Simulation summary

1. antifluorite disodium selenide in Fm-3m, pressurized to 0.5 GPa: DFT (LDA) conduction-band effective mass 0.22 m₀
2. tetragonal AlB2N3 in I-4m2, +1% (100) biaxial strain: DFT (LDA) (remark: doubtful) reciprocal of the direction-averaged inverse hole effective mass 0.808 m₀
3. rhombohedral BeCu in R-3m: DFT-PBEsol bulk modulus B 155 GPa
4. tetragonal GaB2N2P in I-4m2: DFT-PBEsol theoretical direct band gap 0.808 eV
5. rhombohedral RbO3F in R3m: SevenNet-l3i5+D3(BJ) (machine-learned potential) softest optical mode frequency at q = 0 (negative if unstable) -116.7 cm-1
6. tetragonal MoRuCo2 in P4/mmm, lattice fixed to that of TaRuCo2: SevenNet-l3i5 (machine-learned potential) (remark: without LO-TO splitting) top zone-centre optical mode 209 cm-1
7. CuAu-ordered GaP0.5As0.5, +2.25% (001) biaxial strain: DFT-PBEsol a-axis length 4.011 Å, lattice parameter c 5.429 Å, mass density 4.664 g/cm^3, average nearest-neighbor distance ⟨dNN⟩ 2.408 Å, smallest first-neighbour distance of gallium 2.394 Å, longest Ga–X distance (X = first-shell neighbor) 2.450 Å
8. rock salt tin monoarsenide: DFT-PBEsol (remark: without LO-TO splitting) top zone-centre optical mode 97 cm-1
9. trigonal ordered In0.5Al0.5P0.5As0.5 in P3m1, +1.2% (0001) biaxial strain: GFN1-xTB (tight binding) atomic volume 24.1 Å³/atom
10. alpha-NiS in P63/mmc: DFT-r2SCAN ρ(300 K) 42.2 μΩ cm
11. orthorhombic ordered Hf0.5Zr0.5TiN in Amm2: DFT-PBEsol formation energy from the elements -1.40 eV per atom
12. cubic LiZnN (lithium zinc nitride) in F-43m, pressurized to 5 GPa: DFT (LDA) atomic volume 8.9 Å³/atom [experiment: LiZnN (F-43m) at ambient pressure: volume 9.67 Å³/atom (diffraction)]